Benchmark for cubic antiperovskite Na3OI

Lattice constant a. Calculations give 4.672 Å with GGA-PBEsol and 4.738 Å with GGA-PBE. In the lab it is 4.689 Å (295 K, powder X-ray diffraction).